Calculated properties

Task: estimate the PW91 result for hexagonal HgNb₂ [P6₃/mmc, #194] (with the lattice vectors of MgNb₂).
Answer: average DOS within approximately ±0.2 eV of the Fermi level 0.597 states/eV per atom

Q: What does LAK give for Ruddlesden–Popper Sr₃V₂O₇ [I4/mmm, #139] (remark: doubtful)?
A: The average DOS within approximately ±0.4 eV of the Fermi level is 0.280 states/eV per atom and the spin polarization near the Fermi level is 99.10 %.

Q: What does GGA-PBEsol give for In5P4As [R3m] (remark: doubtful: the gap is so narrow that the bands may be inverted)?
A: The CBM effective mass is 0.03 m0.

Measurements on MnRh (Pm-3m) find a volume of 14.20 Å³/atom (diffraction).
Task: estimate the GGA-PBE result for MnRh [Pm-3m].
Answer: mean atomic volume 14.1 Å^3/atom

Task: estimate the GGA-PBEsol result for trigonal MgZnSe₂ [P3m1, #156].
Answer: energy per atom referenced to the R3̄m structure -106.7 meV per atom

Task: estimate the LDA result for Ru2Pd3Si10 [I4/mmm].
Answer: average DOS within approximately ±0.4 eV of the Fermi level 0.318 states/eV per atom

Task: estimate the GGA-PBEsol result for a sheet of CrPS4.
Answer: largest on-site spin moment 2.608 Bohr magnetons

Q: What does MACE-MPA-0+D3(BJ) (machine-learned potential) give for tetragonal titanium orthosilicate (TiSiO₄) [I4̄, #82] (remark: without LO-TO splitting)?
A: The highest optical phonon frequency at Γ is 945 1/cm.